Computed values

We ran PET-MAD-S 1.6 (machine-learned potential) on AgAlS2 (No. 156) and found that its atomic volume is 18 Å³ per atom. Experiment gives AgAlS2 (P3m1) a volume of 18.14 Å³/atom (diffraction).
When CuGaW2O6 (No. 146) is calculated with r2SCAN meta-GGA, the atomic volume is 10 Å³ per atom.
We ran DFT (PBEsol) on Cs2CaBr2I2 (I4/mmm) and found that its heat of formation is -2.0 eV/atom.
We ran DFT (PBEsol) on Ti3Co2Ir3 (No. 189) (-2.4% uniaxial strain along [0001]) and found that its wavenumber of the lowest-lying optical phonon at the Brillouin zone centre (negative if imaginary) is 88.40 cm⁻¹.
We ran HSE06 hybrid DFT on Li2BF5 (I41/amd) and found that its calculated E_gap is 10.1 eV.
When delafossite PdCoO2 (R-3m) (+2.4% biaxial strain in the (0001) plane) is calculated with PET-MAD-S 1.6 (machine-learned potential), the strain energy is 15.64 meV/atom and the average in-plane stress (tensile positive) is 9.753 GPa.
When Sr2Au3Ge (R-3m) (+1.5% biaxial strain in the (0001) plane, other dimensions held) is calculated with r2SCAN meta-GGA, the mean density of states in a window of roughly ±0.2 eV centred on E_F is 0.387 states/eV per atom, the strain energy is 5.138 meV/atom and the average in-plane stress (tensile positive) is 2.252 GPa.
When Hg2SSe (No. 122) is calculated with Stillinger-Weber (force field), the Hill-averaged shear modulus G_H is 21.31 GPa, the Young's modulus (Voigt–Reuss–Hill average) is 57.10 GPa, the second-order elastic constant C11 is 80.66 GPa, the second-order elastic constant C12 is 48.63 GPa, the second-order elastic constant C13 is 48.76 GPa and the second-order elastic constant C33 is 80.75 GPa.
We ran r2SCAN meta-GGA on NaPN2 (I-42d) (on the lattice of CuPN2) and found that its calculated E_gap is 4.7 eV.
We ran MACE-MPA-0 (machine-learned potential) on PdNi2Zn (No. 123) and found that its Hill-averaged shear modulus G_H is 61.47 GPa, its Young's modulus (Voigt–Reuss–Hill average) is 162.2 GPa, its second-order elastic constant C11 is 195.1 GPa, its second-order elastic constant C12 is 136.7 GPa, its second-order elastic constant C13 is 123.2 GPa and its second-order elastic constant C33 is 192.8 GPa.
We ran DFT (PBEsol) on RuB2 (No. 59) (+0.5% biaxial strain in the (010) plane) and found that its atomic volume is 9 Å³ per atom. Experimentally, unstrained RuB2 (Pmmn) has a volume of 8.97 Å³/atom (diffraction).
When Sn3SSe5 (No. 156) (on the lattice of Pt3SSe5) is calculated with HSE06+D3(BJ) (remark: doubtful: it relaxed to a cell whose proportions differ from the given one's by over 8%), the calculated E_gap is 0.0 eV. Experimentally, unstrained Sn3SSe5 (alloy, P-3m1) has an optical gap of 1.41 eV (300 K, piezoreflectance).
When KClF2 (R-3m) is calculated with RPA@r2SCAN, the heat of formation is -1.7 eV/atom.
When MnFeNiGa (No. 216) (at 5 GPa) is calculated with HSE06 hybrid DFT, the mean density of states in a window of roughly ±0.2 eV centred on E_F is 0.823 states/eV per atom and the spin polarization near the Fermi level is -68.24 %.
When ScGaAl2N4 (No. 65) (+2% biaxial strain in the (100) plane, other dimensions held) is calculated with PET-OMat-S (machine-learned potential), the strain energy is 13.02 meV/atom and the average in-plane stress (tensile positive) is 10.38 GPa.
We ran HSE06 hybrid DFT on MoWC2 (No. 194) and found that its mean density of states in a window of roughly ±0.2 eV centred on E_F is 0.229 states/eV per atom.
We ran DFT (PBEsol) on PtSi2 (No. 225) and found that its heat of formation is -0.5 eV/atom.
When PbSnSeTe (Amm2) (+1% biaxial strain in the (010) plane) is calculated with HSE06 hybrid DFT, the calculated lowest direct band-gap energy E_dir is 0.859 eV.
When Cd4PbS4Se (No. 160) is calculated with HSE06 hybrid DFT (remark: without LO-TO splitting), the highest Γ-point phonon frequency is 298 cm⁻¹.
We ran HSE06 hybrid DFT on SiO2 (No. 20) (at 6 GPa) and found that its calculated E_gap is 7.8 eV. As measured, SiO2 (amorphous, fused silica) at ambient pressure has a band gap of 9.0 eV (298 K).
When RhRuAl2 (No. 225) (on the lattice of RhCoAl2) is calculated with DFT-LDA, the wavenumber of the lowest-lying optical phonon at the Brillouin zone centre (negative if imaginary) is 252.0 cm⁻¹.
When Al (No. 191) is calculated with HSE06 hybrid DFT (remark: without LO-TO splitting), the highest Γ-point phonon frequency is 320 cm⁻¹.
When Mo2Co3Ni (No. 187) is calculated with MACE-MPA-0 (machine-learned potential), the wavenumber of the lowest-lying optical phonon at the Brillouin zone centre (negative if imaginary) is 57.49 cm⁻¹.
We ran Hartree-Fock on Ag2FeSnS4 (No. 42) and found that its net magnetic moment μ is 0.0 μB/atom.